Calculated properties

ordered AlTe0.5Se0.25S0.25, 2D form | HSE06+D3(BJ) | ionization energy 6.09 eV
ferroelectric orthorhombic zirconium oxide(100) surface, 7.9-Å-thick slab | PBE (remark: doubtful: the cells may differ in a second way, such as a distortion that only some of them made, so their differences needn't come from the stated change) | ionization energy 7.29 eV
wurtzite magnesium telluride(10-10) surface, 4.0-Å-thick slab | PBE | ionization energy 5.81 eV
Pb3S2Se(001) surface in Immm, 12.7-Å-thick slab | HSE06 | ionization energy 4.82 eV
ordered Cd0.5Zn0.5O(11-20) surface in P3m1, 5.2-Å-thick slab | PBEsol+D3(BJ) | ionization energy 5.86 eV
ordered W0.5Mo0.5SSe in Cm, 2D form, 1-layer slab | LDA | ionization energy 5.81 eV
2H-gallium(III) arsenide(11-20) surface, 8.0-Å-thick slab | HSE06 | ionization energy 5.58 eV [expt.: GaAs (F-43m): ionisation energy = 5.5 eV (photoemission threshold)]
rutile TiO2 in P42/mnm, (110) surface, 13.0 Å film | PW91 | ionization energy 7.40 eV [expt.: ionisation energy = 8 eV ((110) face)]